DFT results

[DFT-r2SCAN] ordered In0.75Al0.25As0.5Sb0.5 in Pmm2, +1% uniaxial strain along [010]: calculated band gap = 0.2 eV
[rev-vdW-DF2] ordered Ge0.5Sn0.5S1.5Te0.5 in P3m1, -1.5% biaxial strain in the (0001) plane (remark: doubtful): energy relative to the unstrained cell = 1.694 meV/atom
[MACE-MPA-0 (machine-learned potential)] La2Co4Ge3As in Amm2, on the lattice of La2Co4Sb3As: lowest optical phonon at the zone centre (negative if imaginary) = 51.36 cm⁻¹
[SCAN+rVV10] zinc-blende LiI in F-43m: volume = 32 Å³/atom [experiment: LiI (Fm-3m): volume 27.00 Å³/atom (diffraction)]
[DFT-r2SCAN] ordered Mg0.2Zn0.2Cd0.6Te in P1: bulk modulus = 41 GPa
[DFT-r2SCAN] TiPtHg in P4/nmm: volume = 18 Å³/atom
[AM05] CuPdIn in C2/m, on the lattice of PtPdIn: calculated band gap = 0.0 eV
[PBEsol+DMFT] CuAgB2Se4 in P-1: largest lasting moment of a d shell in the paramagnet = 0.009 μB, largest instantaneous moment of a d shell = 0.459 μB, mass enhancement of the quasiparticles = 1.004
[DFT-HSE06] ordered Ta0.5Nb0.5As in Imm2 (remark: doubtful: it includes the strain energy of another functional's geometry): formation energy = -0.8 eV/atom
[DFT (LDA)] NbIrAgAl in F-43m: volume = 15 Å³/atom
[SevenNet-0 (machine-learned potential)] Ni3CuPt2 in C2/m: shear modulus (Hill average) = 47.49 GPa, Young's modulus (Hill average) = 132.4 GPa, highest zone-centre vibration of the computed cell = 236.5 cm⁻¹, energy of mixing from NiPt and NiCu in the R-3m structure = -24.23 meV/atom, Poisson's ratio (Hill average) = 0.394, longitudinal speed of sound in a polycrystal = 4.476 km/s
[DFT-r2SCAN] Cd3Zn3S2Se4 in P3m1: calculated smallest direct gap = 1.282 eV
[r²SCAN+D3(BJ)-ATM] NaAsTi2O6 in C2/m: electron effective mass = 1.47 m_e
[DFT-PBEsol] CaAl2Se4 in I-4 (remark: doubtful: two programs disagree under PBEsol): hole mass (harmonic mean over directions) = 1.494 m_e
[PET-OMat-S (machine-learned potential)] ordered HgSe0.8Te0.2 in R3m: formation energy = -0.2 eV/atom
[DFT-r2SCAN] ordered Mg0.5Zn0.5Se in R3m, -3% biaxial strain in the (0001) plane: strain normal to the (0001) plane = 2.151 %
[DFT-r2SCAN] YNiSi in P-6m2 (remark: doubtful: it relaxed to a cell whose proportions differ from the given one's by over 8%): elastic constant C13 = 83.20 GPa, elastic constant C33 = 123.1 GPa, elastic constant C44 = 54.23 GPa, Drude plasma energy (mean over directions) = 5.221 eV, Drude plasma energy (in the basal plane) = 5.920 eV, Drude plasma energy (along c) = 3.416 eV
[PET-OMat-S (machine-learned potential)] chromium monocarbide (CrC) in Fm-3m (remark: without LO-TO splitting): highest zone-center phonon = 419 cm-1
[DFT-PBEsol] AuRhTe2 in R-3m: elastic constant C13 = 67.89 GPa, elastic constant C33 = 236.3 GPa, elastic constant C44 = 8.09 GPa, Drude plasma energy (mean over directions) = 1.834 eV, Drude plasma energy (in the basal plane) = 1.701 eV, Drude plasma energy (along c) = 2.074 eV
[DFT-HSE06] Ti3Au2Ga in P4/mmm: formation energy = -0.4 eV/atom
[TASK] SiH in P-3m1: calculated smallest direct gap = 2.781 eV
[DFT-HSE06] SrCaAu2Zn in Imm2, -1% uniaxial strain along [001]: calculated band gap = 0.0 eV
[DFT-r2SCAN] CdBe4S2Se3 in Imm2, +1.5% uniaxial strain along [010]: lowest optical phonon at the zone centre (negative if imaginary) = 50.60 cm⁻¹, mean electronic relative permittivity = 5.603, long-wavelength refractive index (mean over directions) = 2.367
[TPSS] wolframite-type ScTaO4 in P2/c (remark: doubtful: it includes the strain energy of another functional's geometry): formation energy = -3.2 eV/atom
[HISS+SOC] SrAuGe3 in I4mm, on the lattice of SrAuSn3: density of states within about 0.2 eV of the Fermi level = 0.327 states/eV per atom
[DD-r²SCANH] Cs3Rb3ZnHg2Te3 in Imm2: calculated band gap = 3.0 eV
[optB86b-vdW+U] VSnO4 in I41md: largest spin moment on one atom = 1.048 μB
[DFT-r2SCAN] Ti3Co2Cu in P4/mmm, +3% biaxial strain in the (001) plane, other dimensions held (remark: doubtful): mean distance to the nearest neighbour = 2.650 Å, shortest distance from Co to its first shell of neighbours = 2.636 Å, longest distance from Co to its first shell of neighbours = 2.668 Å
[SevenNet-l3i5 (machine-learned potential)] CuAl2-type Ta2Ni in I4/mcm (remark: without LO-TO splitting): highest zone-center phonon = 305 cm-1
[WC] strontium disilicide (SrSi2) in P-3m1: density of states within about 0.4 eV of the Fermi level = 0.234 states/eV per atom
[AM05] ZnCo2Ga in Fm-3m: volume = 11 Å³/atom
[r²SCAN+rVV10] In2ZrF6 in P-3m1: lowest optical phonon at the zone centre (negative if imaginary) = 43.11 cm⁻¹